First-principles data

monoclinic Bi2SbAsSeTe5 (Pm, no. 6), 2D form, 2L
functional: HSE06@PBE
remark: doubtful
CBM depth below vacuum: 4.34 eV

trigonal TiMoN2 (P3m1, no. 156), neutral N vacancy (site 2 of 4), 32-atom simulation cell, with respect to the elemental phases
functional: DFT-LDA
remark: doubtful: it includes the strain energy of another functional's geometry
E_f: 2.78 eV

R8 Si (R-3, no. 148), (10-10) surface, H-terminated 3.4 Å slab
functional: DFT (PBE)
surface formation energy with respect to the bulk and H2 molecules: 0.026 J/m2

orthorhombic W3GeSi5 (Fmm2, no. 42), (010) surface, d_slab = 6.8 Å
functional: optB86b-vdW
remark: doubtful: it includes the strain energy of another functional's geometry
surface energy: 2.64 J/m2

monoclinic Tl2Al2P2SbAs (Pm, no. 6)
functional: DFT (PBE)
density of electronic states g(E) within roughly 0.4 eV on either side of the Fermi level: 0.148 states/eV per atom
ΔH_mix relative to TlAlPAs (P3m1) and TlAlPSb (P3m1): 7.096 meV atom⁻¹

rhombohedral PbSiGe2 (R3m, no. 160)
functional: PET-MAD-S 1.6 (machine-learned potential)
lowest zone-centre optic mode frequency (negative when imaginary): 48.35 cm-1

3R-MoSSe, 2D form, 2L
functional: TPSS
remark: doubtful
IP: 4.50 eV

tetragonal TiWO4 (I-4m2, no. 119), (100) surface, d_slab = 7.8 Å
functional: DFT (r2SCAN)
calculated band gap Eg: 0.00 eV

zinc-blende BeSe
functional: DFT (PBEsol)
calculated maximum gap around the Fermi energy: 2.455 eV
calculated HOMO-LUMO energy gap ΔEHL: 2.455 eV
measured: band gap 4.2 eV

SnPbSe2, 2D form
functional: DFT (PBEsol)
IP: 4.21 eV

In2PAs (P-4m2)
functional: DFT (PBEsol)
calculated band gap Eg: 0.00 eV

β-cristobalite SiO2 (I-42d, no. 122), (110) surface, d_slab = 7.1 Å
functional: DFT (PBEsol)
calculated minimum direct band gap: 3.688 eV
measured: bulk SiO2 (P42/mnm): optical gap 8.75 eV (single crystal, 290 K, optical absorption threshold)

AlBNP (P3m1)
functional: DFT (r2SCAN)
atomic volume: 11.5 A^3/atom

hexagonal GeSb2Te4 (R-3m, no. 166), 2D form, 2L
functional: PBE+D2
CBM depth below vacuum: 4.16 eV

hexagonal MoSeTe (P-6m2, no. 187), substitutional Br on the Se site, 1 out of 8
functional: optB88-vdW
remark: doubtful: the moment doesn't fit the electron count, so bands are partly filled on this k-mesh
calculated maximum gap around the Fermi energy: 0.236 eV
calculated HOMO-LUMO energy gap ΔEHL: 0.000 eV

monoclinic YNbO4 (P21, no. 4), neutral Nb vacancy, 24 atoms per supercell
functional: DFT (PBEsol)
remark: doubtful
calculated maximum gap around the Fermi energy: 1.718 eV
measured: undoped YNbO4 (C2/c): band gap 4.1 eV

monoclinic Y2In2Sc4AlGa3N12 (C2, no. 5)
functional: DFT (PBE)
average nearest-neighbor distance around Al (CN = 6): 2.148 Å
average nearest-neighbor distance around Ga (CN = 6): 2.254 Å

orthorhombic ZnGeN2 (Pna21), (100) surface, 5.4 Å film
functional: PET-OMat-S (machine-learned potential)
surface energy: 1.34 J/m2

hexagonal BN (P-6m2, no. 187)
functional: PBE0
calculated minimum direct band gap: 6.553 eV
measured: BN (hexagonal (h-BN), P63/mmc): smallest direct gap 6.45 eV (film, doped, 300 K, photocurrent excitation spectroscopy)

Cu2Zn (C2/m), (100) surface, 3.9 Å film
functional: DFT (PBE)
surface energy: 1.25 J/m2

monoclinic Ge4S2SeTe (Cm, no. 8)
functional: SCAN
calculated minimum direct band gap: 1.044 eV

monoclinic BaCaW2O8 (C2, no. 5), substitutional Cl on the O site (site 2 of 2), 1 out of 16
functional: DFT (PBE)
remark: doubtful
largest atomic spin magnetic moment: 0.682 Bohr magnetons

tetragonal Ba2SrTi3O9 (P4mm, no. 99), neutral Ti vacancy (site 1 of 3), 30-atom simulation cell, with respect to the elemental phases
functional: SevenNet-0 (machine-learned potential)
E_f: 14.01 eV

monoclinic Hg3O2Cl2 (P21/c, no. 14), (001) surface, d_slab = 12.8 Å
functional: PBE+D4
remark: doubtful: the cells may differ in a second way, such as a distortion that only some of them made, so their differences needn't come from the stated change
IP: 7.00 eV